compound & space group & case & functional & remark & result & measured \\
\hline
NbWCN & P3m1 & +1.5% biaxial strain in the (0001) plane & r2SCAN & - & mean density of states in a window of roughly ±0.2 eV centred on E$_F$ 0.123 states/eV per atom & - \\
NaCl-type zirconium monoarsenide & - & +0.5% biaxial strain parallel to (001) & PBE & - & mean density of states in a window of roughly ±0.2 eV centred on E$_F$ 0.523 states/eV per atom; Fermi-surface average of v$_F$ 7.081 10⁵ m/s; mean in-plane stress σ$_∥$ (positive = tensile) 1.475 GPa & - \\
Bi2AlRuO6 & R3 & - & PBE & - & mean density of states in a window of roughly ±0.2 eV centred on E$_F$ 0.462 states/eV per atom; DOS spin polarization near E$_F$ -94.58 %; largest local spin magnetic moment μ$_{spin}$ 0.731 Bohr magnetons & - \\
lutetium aluminum nitride (Lu$_3$AlN) & Pm$\bar{3}$m & - & MS2 & - & mean density of states in a window of roughly ±0.2 eV centred on E$_F$ 0.365 states/eV per atom & - \\
Ce-Tl compound Ce$_3$Tl & Pm$\bar{3}$m & (001) biaxial strain, ε$_∥$ = +3%, ε$_⊥$ = 0 & PBEsol & - & mean density of states in a window of roughly ±0.2 eV centred on E$_F$ 3.402 states/eV per atom; Fermi-surface average of v$_F$ 1.155 10⁵ m/s; DOS spin polarization near E$_F$ 45.60 %; largest local spin magnetic moment μ$_{spin}$ 0.805 Bohr magnetons; total energy per atom referenced to zero strain 13.10 meV atom⁻¹; mean in-plane stress σ$_∥$ (positive = tensile) 3.038 GPa & - \\
GaAlNAs & P3m1 & cell parameters taken from GaAlNP & LAK & - & mean density of states in a window of roughly ±0.2 eV centred on E$_F$ 0.062 states/eV per atom & - \\
Nb$_2$S$_2$SeTe & P3m1 & - & PBE & - & mean density of states in a window of roughly ±0.2 eV centred on E$_F$ 0.996 states/eV per atom & - \\
RuB4 & Pnnm & at 4 GPa & PBEsol & - & mean density of states in a window of roughly ±0.2 eV centred on E$_F$ 0.246 states/eV per atom & - \\
cerium nickel silicide (Ce$_2$NiSi$_3$) & P$\bar{6}$m2 & +3% uniaxial deformation along [11$\bar{2}$0] & revTPSS & doubtful & mean density of states in a window of roughly ±0.2 eV centred on E$_F$ 0.962 states/eV per atom & - \\
NaTi$_2$CSb & P4/mmm & - & WC & - & mean density of states in a window of roughly ±0.2 eV centred on E$_F$ 0.816 states/eV per atom & - \\
Hg$_2$AsF & P$\bar{6}$m2 & +1.5% biaxial strain parallel to (0001) & LAK & - & mean density of states in a window of roughly ±0.2 eV centred on E$_F$ 0.270 states/eV per atom; Fermi-surface average of v$_F$ 6.114 10⁵ m/s & - \\
Pt-Ni-Pb compound Pt$_3$Ni$_3$Pb$_2$ & P$\bar{4}$m2 & - & PBEsol & doubtful & mean density of states in a window of roughly ±0.2 eV centred on E$_F$ 0.379 states/eV per atom & - \\
InBAsSb & Pmm2 & - & PBE & - & mean density of states in a window of roughly ±0.2 eV centred on E$_F$ 0.482 states/eV per atom; Fermi-surface average of v$_F$ 6.569 10⁵ m/s & - \\
tantalum niobium nitride (TaNb$_2$N$_3$) & Immm & - & PBEsol & - & mean density of states in a window of roughly ±0.2 eV centred on E$_F$ 0.464 states/eV per atom & - \\
titanium germanide (TiGe) & P6$_3$/mmc & - & PBE & - & mean density of states in a window of roughly ±0.2 eV centred on E$_F$ 0.290 states/eV per atom; Fermi-surface average of v$_F$ 3.061 10⁵ m/s; G$_H$ 16.50 GPa; Young's modulus (Voigt–Reuss–Hill average) 46.37 GPa; Poisson's ratio (Voigt–Reuss–Hill average) 0.405 & - \\
tetramanganese nitride (Mn$_4$N) & Pm$\bar{3}$m & - & vdW-DF-C09 & - & mean density of states in a window of roughly ±0.2 eV centred on E$_F$ 0.976 states/eV per atom; DOS spin polarization near E$_F$ 59.28 %; largest local spin magnetic moment μ$_{spin}$ 2.888 Bohr magnetons & ordered moment 3.85 μB (perovskite type, for Mn, Mn(e) site, antiparallel to Mn(f)) \\
ordered Ni$_3$Ga$_{0.5}$Al$_{0.5}$ & P4/mmm & under 1.5 GPa & PBEsol & doubtful: the average over energy may be far from the value at the Fermi level itself, and can even change the other way & mean density of states in a window of roughly ±0.2 eV centred on E$_F$ 0.904 states/eV per atom & - \\
titanium molybdenum sulfide (TiMoS$_4$) & P$\bar{6}$m2 & cell parameters taken from ZrMoS$_4$ & LDA & doubtful & mean density of states in a window of roughly ±0.2 eV centred on E$_F$ 0.257 states/eV per atom & - \\
TiVGeSi$_3$ & C2 & -3.6% uniaxial deformation along [100] & PBE & - & mean density of states in a window of roughly ±0.2 eV centred on E$_F$ 0.384 states/eV per atom; total energy per atom referenced to zero strain 18.24 meV atom⁻¹; uniaxial stress (+ tensile, − compressive) -11.75 GPa & - \\
Pt$_2$Ni$_2$GeSi$_3$ & Pm & (001) biaxial strain, ε$_∥$ = +1.6%, ε$_⊥$ = 0 & PBE & - & mean density of states in a window of roughly ±0.2 eV centred on E$_F$ 0.316 states/eV per atom & - \\
ordered NiGe$_{0.5}$Si$_{0.5}$ & Pmm2 & +2% biaxial strain parallel to (001) & WC & - & mean density of states in a window of roughly ±0.2 eV centred on E$_F$ 0.312 states/eV per atom; Fermi-surface average of v$_F$ 5.714 10⁵ m/s & - \\
B2 CoTi & Pm$\bar{3}$m & - & PBE & - & mean density of states in a window of roughly ±0.2 eV centred on E$_F$ 0.893 states/eV per atom; Fermi-surface average of v$_F$ 3.474 10⁵ m/s; DOS spin polarization near E$_F$ 44.05 %; G$_H$ 68.95 GPa; Young's modulus (Voigt–Reuss–Hill average) 181.7 GPa; elastic stiffness constant C$_{11}$ 259.1 GPa & shear modulus 54 GPa, Young's modulus 143 GPa, C11 203 GPa (rectangular parallelepiped resonance) \\
Ti-Cu compound Ti$_3$Cu & Pm$\bar{3}$n & - & r2SCAN & doubtful: the average over energy may be far from the value at the Fermi level itself, and can even change the other way & mean density of states in a window of roughly ±0.2 eV centred on E$_F$ 1.147 states/eV per atom & - \\
WPI & P$\bar{6}$m2 & - & vdW-DF-cx & - & mean density of states in a window of roughly ±0.2 eV centred on E$_F$ 0.534 states/eV per atom & - \\
AuTe2Cl & Cmcm & at 1.5 GPa & r2SCAN & doubtful & mean density of states in a window of roughly ±0.2 eV centred on E$_F$ 0.070 states/eV per atom & - \\
TaWC2 & P3m1 & - & PBE & - & mean density of states in a window of roughly ±0.2 eV centred on E$_F$ 0.591 states/eV per atom; Fermi-surface average of v$_F$ 3.705 10⁵ m/s & - \\
Nb2TaCN2 & I4mm & - & PBEsol & - & mean density of states in a window of roughly ±0.2 eV centred on E$_F$ 0.427 states/eV per atom & - \\
ReSeTe & P$\bar{6}$m2 & - & LDA & - & mean density of states in a window of roughly ±0.2 eV centred on E$_F$ 0.907 states/eV per atom; DOS spin polarization near E$_F$ 9.31 %; largest local spin magnetic moment μ$_{spin}$ 0.365 Bohr magnetons & - \\
Co-Ag-Cu compound CoAg$_2$Cu$_5$ & P3m1 & -1.5% uniaxial deformation along [1$\bar{1}$00] & PBE & - & mean density of states in a window of roughly ±0.2 eV centred on E$_F$ 0.489 states/eV per atom; DOS spin polarization near E$_F$ -36.29 %; largest local spin magnetic moment μ$_{spin}$ 1.726 Bohr magnetons; total energy per atom referenced to zero strain 1.319 meV atom⁻¹; uniaxial stress (+ tensile, − compressive) -1.994 GPa & - \\
calcium iridium arsenide (CaIr$_2$As$_2$) & I4/mmm & cell parameters taken from CaCo$_2$As$_2$ & r2SCAN & - & mean density of states in a window of roughly ±0.2 eV centred on E$_F$ 0.422 states/eV per atom & - \\
matlockite-type neodymium oxychloride & - & - & MS2 & - & mean density of states in a window of roughly ±0.2 eV centred on E$_F$ 1.327 states/eV per atom; DOS spin polarization near E$_F$ 100 %; largest local spin magnetic moment μ$_{spin}$ 2.704 Bohr magnetons & - \\
SnGeSi & C2/m & - & LDA & doubtful & mean density of states in a window of roughly ±0.2 eV centred on E$_F$ 0.032 states/eV per atom & - \\